First-principles data

Crystal  Space group  Case  Theory  Remark  Result  expt.
orthorhombic La₂O₅Ti  -  -  HSE06 hybrid DFT  without LO-TO splitting  maximum zone-center phonon frequency (no LO-TO splitting) 849 cm^-1  -
defect chalcopyrite mercury gallium selenide  -  -  r2SCAN meta-GGA  -  calculated minimum direct band gap 1.38 eV  smallest direct gap = 1.95 eV (thiogallate, 300 K, optical)
Cu₂NiZn  P4/mmm, No. 123  (111) slab  RPBE  relaxed again to a volume 8% larger than its try's  E_ads(H) from RPBE -0.467 eV; DFT-RPBE CO adsorption energy -1.49 eV; relative adsorption energy Ead(H) − Ead(CO) at the RPBE level 1.02 eV  -
GaO₃Sn  P3̄1m, No. 162  -  r2SCAN meta-GGA  -  magnetic moment per atom 0.00 μB/atom  -
cadmium indium sulfide  Fd3̄m, No. 227  -  r2SCAN+rVV10  -  V/N 22.9 Å3/atom  volume = 22.48 Å³/atom (diffraction)
calcium selenogallate  P3̄m1, No. 164  -  HSE06 hybrid DFT  -  calculated minimum direct band gap 0.82 eV  -
AgCu₂SbSe₄  I4̄2m, No. 121  Hᵢ  the study of a defect (r2SCAN, against HSE06's band edges)  -  formation energy of the defect with the Fermi level at mid-gap, under growth conditions that favour it 1.22 eV  -
LiPdSb  P6₃/mmc, No. 194  -  r2SCAN meta-GGA  -  ΔEf -0.58 eV atom⁻¹  -
Gd₃Ni₆Sn₂  Im3̄m, No. 229  (111) slab  r2SCAN meta-GGA  perhaps lowered by a distortion  specific surface energy 1.27 J m⁻²  -
Ba₂S₈Zr₃  C2/m, No. 12  -  r2SCAN meta-GGA  -  ΔEf -2.03 eV atom⁻¹  -
Mg₇O₃₂PbSc₁₆  P4̄3m, No. 215  -  r2SCAN0  -  ΔEf -3.55 eV atom⁻¹  -
As₄MgSn₂Zn  I4̄, No. 82  Ir_Sn  the study of a defect (r2SCAN+rVV10, along one configuration coordinate)  -  full width at half maximum of the defect emission at room temperature 0.21 eV; total Huang-Rhys (HR) factor of the defect centre 8.2  -
BaGe2O5  Cmce  (010) surface  r2SCAN+rVV10  -  semilocal ionisation potential IP = E_vac − EV 5.57 eV; EA (semi-local DFT) 2.76 eV  -
IrO₅Ra₂  Pnma, No. 62  -  r2SCAN+rVV10  -  ΔEf -2.05 eV atom⁻¹  -
NiSn24Ge7Te32  R3m  -  r2SCAN+rVV10  the magnetic order is undecided  magnetic moment per atom 0.00 μB/atom  -
KSH  P21/m  -  r2SCAN+rVV10  -  ΔEf -0.92 eV atom⁻¹  KSH (R-3m): formation enthalpy = -63.31 kcal/mol, or -0.9151 eV/atom
Hf₃Nb₃Sn₂  R32, No. 155  -  r2SCAN meta-GGA  -  density 10.87 g/cm3; energy above the convex hull of competing phases 71 meV per atom; E_coh 5.82 eV atom⁻¹; electronic DOS g(EF) 1.26 per eV per atom  -
BGe₇Sc₁₆Se₃₂  P4̄3m, No. 215  -  HSEsol  -  V/N 24.3 Å3/atom  -
Mg3HgCd8Te12  P1  -  HSEsol  -  calculated Eg^SOC 1.41 eV; density 5.55 g/cm3; energy above the convex hull of competing phases 3 meV per atom  -
Ba3SeO6  R-3  -  r2SCAN+rVV10  -  magnetic moment per atom 0.00 μB/atom  -
Ruddlesden-Popper Mo₂O₇Sr₃  -  (001) slab  r2SCAN meta-GGA  -  vacuum work function 1.58 eV  -
galenobismutite (Bi₂PbS₄)  -  (100) slab  r2SCAN+rVV10  -  specific surface energy 0.38 J m⁻²  -
Li₂O₆WZr  R3, No. 146  -  r2SCAN meta-GGA  -  ΔEf -2.77 eV atom⁻¹  -
PdGe2  I4/mcm  -  r2SCAN meta-GGA  -  density 8.28 g/cm3; energy above the convex hull of competing phases 224 meV per atom; E_coh 4.01 eV atom⁻¹; electronic DOS g(EF) 0.40 per eV per atom  -
KPtSn₂  Cmcm, No. 63  -  r2SCAN meta-GGA  -  V/N 27.0 Å3/atom  -
CdZn2Te3  Cc  (101) surface  r2SCAN meta-GGA  -  specific surface energy 0.30 J m⁻²  -
VNiGa  P63/mmc  -  r2SCAN meta-GGA  -  V/N 12.8 Å3/atom  -
Ga₂O₈V₃  Cmce, No. 64  -  HSE06 hybrid DFT  -  calculated band-gap energy 0.96 eV  -
BCr₃O₆  Pnma, No. 62  -  r2SCAN meta-GGA  -  V/N 9.2 Å3/atom  volume = 9.14 Å³/atom (diffraction)
La27Pt17Cu  P1  (011) surface  r2SCAN meta-GGA  -  specific surface energy 0.83 J m⁻²  -
AgGaTe2  I-42d  (110) surface  RPBE  on (110), C nearest to Ga, O to Ga and Te  E_ads(dissociated CO₂, adjacent fragments, RPBE) 2.02 eV  -
gold(I) sulfide  Pn3̄m, No. 224  -  r2SCAN meta-GGA  -  density 9.62 g/cm3; energy above the convex hull of competing phases -28 meV per atom; E_coh 3.38 eV atom⁻¹  density = 11 g/cm³ (cubic, 298 K)